| crystal | space group | system | method | remark | result | experiment |
|---|---|---|---|---|---|---|
| orthorhombic Ga3NPSb(100) surface | Imm2, #44 | 3.7 Å film | DFT (PBEsol) | - | D(E) averaged from about 0.2 eV below to about 0.2 eV above E_F 0.143 states/eV per atom | - |
| PtPdF5 | C2/c | neutral Pt-on-Pd antisite, 28-atom cell, from the pure elements | HSE06 hybrid DFT | doubtful: it includes the strain energy of another functional's geometry | ΔE_f -0.43 eV | - |
| hexagonal SrAgP(11-20) surface | P6_3/mmc, #194 | 8.7 Å film | HISS | - | computed E_g^dir 1.141 eV | - |
| BaIn3Bi2 | C2/m | (110) surface, 15.9 Å film | HISS | doubtful: it includes the strain energy of another functional's geometry | surface energy γ 0.32 J/m2 | - |
| HgZnS2 | - | (100) film, about 10 Å thick (on the ordered crystal's own axes) | HISS+SOC | - | computed bandgap 2.70 eV | - |
| rhombohedral Sc4Ag2ZnGa(11-20) surface | R-3m, #166 | 4.7 Å film | DFT (PBEsol) | - | surface energy γ 1.37 J/m2 | - |
| hexagonal strontium selenide | P6_3/mmc, #194 | - | r2SCAN0 | - | computed bandgap 3.59 eV | SrSe (Fm-3m): band gap 3.81 eV (single crystal, optical spectra) |
| rhombohedral Ag3Cu4 | R3, #146 | point defect Li_Cu (site 1 of 2), 6.25% Li | r2SCAN meta-GGA | - | lattice parameter a 7.158 angstrom; length of lattice vector c 6.670 angstrom; mean distance between the dopant and its 12 nearest neighbours 2.720 angstrom; per-atom volume change ΔV/V_0 0.329 % | - |